With LAK, we obtain for the (11-20) face of Pb2SSe (space group R-3m) (8.5 Å film) an ionization energy of 4.79 eV.
With optB88-vdW, we obtain for the (100) surface of Hf2N2O (space group C2/m) (4.4 Å film) an ionization energy of 4.84 eV.
Calculations on the (100) face of GaIn2As3 (space group Imm2) (6.3 Å film) with PBE+D3 yield an ionization energy of 4.88 eV.
Calculations on the (0001) surface of Y2O3 (space group R-3c) (7.5 Å film) with WC yield an ionization energy of 4.14 eV.
Calculations on the (110) face of PtBa2H6 (space group Cmce) (8.2 Å film) with PBEsol yield an ionization energy of 3.75 eV.
With HSE06@PBE, we obtain for an isolated sheet of GaInS2 (space group P-3m1) (1 layer) (remark: doubtful) an ionization energy of 7.07 eV.
With PBEsol, we obtain for the (100) face of Hg3CdMgS5 (space group Imm2) (4.1 Å film) an ionization energy of 5.76 eV.
Calculations on the (11-20) surface of BaCO3 (space group R3m) (10.8 Å film) with PBE yield an ionization energy of 5.10 eV.
With HSE06@PBE, we obtain for an isolated sheet of 1T-SnSSe (1 layer) (remark: doubtful) an ionization energy of 6.44 eV.
Calculations on the (010) face of Zn2CdMg2Te5 (space group Imm2) (4.4 Å film) with r2SCAN yield an ionization energy of 5.79 eV.
Calculations on the (001) face of trirutile lithium hexafluorotitanate (9.1 Å film) with PBE yield an ionization energy of 8.42 eV.
Calculations on the (001) face of rock-salt lead monoselenide (space group Fm-3m) (18.6 Å film) with LDA yield an ionization energy of 4.84 eV.
Calculations on the (100) surface of CaPbB4C4 (space group I422) (5.4 Å film) with PBE yield an ionization energy of 4.61 eV.
Calculations on a sheet of Tl2O (space group R-3m) (1 layer) with LDA yield an ionization energy of 5.10 eV.
With PBEsol, we obtain for the (0001) face of scandium sesquioxide (space group R-3c) (7.2 Å film) an ionization energy of 8.28 eV.
With HSE06, we obtain for the (11-20) face of rhombohedral tetraaluminium tricarbide (8.3 Å film) an ionization energy of 5.23 eV.
With PBE, we obtain for the (100) face of Al3GaN4 (space group Pmn21) (4.7 Å film) an ionization energy of 5.44 eV.
With PBEsol, we obtain for the (010) face of AlGa3As4 (space group Cm) (6.1 Å film) an ionization energy of 5.38 eV.
Calculations on the (110) face of anatase (titanium(IV) oxide) (5.3 Å film) with LDA yield an ionization energy of 7.52 eV. Experimentally, TiO2 (anatase, I41/amd) has an ionisation energy of 7.3 eV (valence band maximum relative to vacuum).
Calculations on the (010) face of GeSiN2O (space group Cc) (8.6 Å film) with PBE yield an ionization energy of 6.56 eV.
Calculations on the (100) face of CaSrSi (space group Pnma) (8.1 Å film) with HSE06 yield an ionization energy of 2.40 eV.
Calculations on a sheet of InGaSSe (space group P63mc) (2 layers) with r2SCAN (remark: doubtful) yield an ionization energy of 5.50 eV.
Calculations on the (110) face of niobium iron antimonide half-Heusler (4.2 Å film) with r2SCAN (remark: doubtful) yield an ionization energy of 4.20 eV.
Calculations on the (001) face of GeSi2 (space group C2/m) (10.1 Å film, hydrogen-capped) with PBE yield an ionization energy of 4.91 eV.
With LDA, we obtain for the (010) face of CuSrBaO3 (space group Imm2) (8.1 Å film) an ionization energy of 3.26 eV.
With LDA, we obtain for an isolated sheet of orthorhombic germanium(II) sulfide (2 layers) an ionization energy of 4.83 eV. When GeS (orthorhombic (GeS-type, Pnma)) is measured, the ionisation energy is 5.7 eV (photoemission).
Calculations on a sheet of InS (space group P63/mmc) (2 layers) with PBE+D3(BJ) yield an ionization energy of 6.12 eV.
Calculations on the (110) face of zinc-blende gallium monoarsenide (22.0 Å film) with revPBE yield an ionization energy of 4.79 eV. Experiment gives it an ionisation energy of 5.4 eV (single crystal, (110) face, cleaved surface, photoelectric yield spectra).
Calculations on the (010) surface of Li2ScBiS4 (space group C2/m) (9.5 Å film) with HSEsol yield an ionization energy of 5.64 eV.
Calculations on the (010) face of ZnHgCdTe3 (space group Imm2) (9.0 Å film) with HSE06 yield an ionization energy of 5.52 eV.
With PBE, we obtain for a sheet of BiSc3Se2Te3S (remark: doubtful) an ionization energy of 5.81 eV.
With WC, we obtain for the (001) face of TiCu4S4 (space group I-42m) (20.9 Å film) an ionization energy of 5.78 eV.